Computed values

CClN (space group Pmmn) by rVV10 (remark: doubtful) => a-axis length 3.785 Å; vs experimental value: a = 3.977, b = 5.684, c = 5.74 Å (diffraction, on the paper's own axes)
V4WC4P (space group R-3m) by r2SCAN => bulk modulus B0 275 GPa
Al8P5Sb3 (space group Amm2) by mBJ => directionally averaged hole effective mass (harmonic mean) 0.405 m_0
NbNiSi (space group Imma) by PBEsol => density of states within about 0.2 eV of the Fermi energy 0.668 states/eV per atom, relative total energy (Pnma phase taken as zero) 64.36 meV/atom
CaSnCl6 (space group R-3), cell parameters taken from CaTiCl6 by SCAN => calculated electronic band gap 3.4 eV
KAgC2N2 (space group R-3m) by r2SCAN => electron effective mass 0.80 m_0
Ta3VRh2 (space group Fmm2) by vdW-DF3-opt1 => density of states within about 0.2 eV of the Fermi energy 0.850 states/eV per atom
Ti2FeIrCo2Al2 (space group P-4m2) by PBEsol => density of states within about 0.2 eV of the Fermi energy 0.496 states/eV per atom, spin polarization near the Fermi level 60.26 %, GH 88.19 GPa, VRH Young's modulus 232.5 GPa, elastic stiffness c11 354.4 GPa, elastic stiffness c12 93.09 GPa
Pb5Se4Te (space group P3m1) by HSE06 => calculated minimum direct band gap 1.196 eV
CoV (space group Pm-3m), uniaxial [110] strain of -1% by MEAM (force field) => atomic volume 11 Å3/atom
Pu2InGe (space group P4/mmm) by PET-OMat-S (machine-learned potential) (remark: not the ground state) => GH 20.50 GPa, VRH Young's modulus 54.39 GPa, elastic stiffness c11 80.88 GPa, elastic stiffness c12 19.85 GPa, elastic stiffness c13 47.91 GPa, elastic stiffness c33 94.93 GPa
C3H6CrN2O6 (space group P21/m) by r2SCAN+rVV10 => minimum distance from Cr to its nearest neighbors 1.561 Å, maximum distance from Cr to its first-shell neighbors 1.561 Å